Au_Ni in O1-NiO2 in P-3m1, trigonal (under -0.5% of biaxial strain in the (0001) plane, 1 in 9) was studied in PBE+D3(BJ) (remark: doubtful), where its substitution energy equals 3.68 eV. Within PBE, the wurtzite-derived ZnSiN2 (010) surface (9.5 Å film) is found to have an electron affinity of 3.65 eV. the MgCdSSe (11-20) surface in P3m1, trigonal (12.5 Å film) was studied in PBE+D3(BJ), where its electron affinity equals 3.92 eV. Within SevenNet-l3i5+D3(BJ) (machine-learned potential), neutral F_i in sodium mercury oxide Na2HgO2 in I4/mmm, tetragonal (25-atom cell, from the pure elements) is found to have a formation energy of -2.13 eV. Within r2SCAN+SOC, a (110) slab of scandium indium nitride ScInN2 in P4/mmm, tetragonal (6.9 Å film) (remark: doubtful: it includes the strain energy of another functional's geometry) is found to have a surface energy of 1.17 J/m². Within PBE+D3(BJ), the indium sulfide InS in P63/mmc, hexagonal is found to have a volume of 26.1 Å³ per atom. Experiment gives InS (Pnnm) a volume of 23.29 Å³/atom (diffraction). Within PBEsol, L10 CoNi in P4/mmm is found to have a net magnetic moment of 1.15 μB per atom. As measured, CoNi (alloy, Fm-3m) has a saturation moment per atom of 1.235 μB (magnetic induction). Within PBE, a (0001) slab of rhodium silicide Rh3Si2 in P-3m1, trigonal (20.2 Å film) (remark: doubtful: it includes the strain energy of another functional's geometry) is found to have a surface energy of 1.69 J/m². Within AM05, CoNiGeSi in Pmn21 (remark: doubtful: it includes the strain energy of another functional's geometry) is found to have a formation energy of -0.45 eV per atom. RbAlGeO4 in P63 was studied in revPBE+D3(BJ), where its mean electron effective mass equals 0.46 electron masses. Within PBEsol, the Li2SbNbO6 (010) surface in Amm2, orthorhombic (10.0 Å film) is found to have a computed band gap of 1.37 eV. Within PBEsol, the cadmium zinc tin oxide CdZnSnO4 in Pmma, orthorhombic is found to have a volume of 13.0 Å³ per atom. The (100) surface of PtNi3 in C2/m (8.5 Å film) was studied in r2SCAN, where its computed band gap equals 0.00 eV. Within SCAN, a (100) slab of magnesium zinc oxide Mg4ZnO5 in C2/m, monoclinic (4.3 Å film) is found to have an electron affinity of 3.76 eV. A (110) slab of hafnium titanium oxide HfTiO4 in Pmc21, orthorhombic (10.7 Å film) was studied in LDA (remark: doubtful: it includes the strain energy of another functional's geometry), where its surface energy equals 0.63 J/m². Within PBE, PtNiSi2 in P4mm (remark: doubtful: the average over energy may be far from the value at the Fermi level itself, and can even change the other way) is found to have a density of states within about 0.4 eV of the Fermi level of 0.245 states/eV per atom.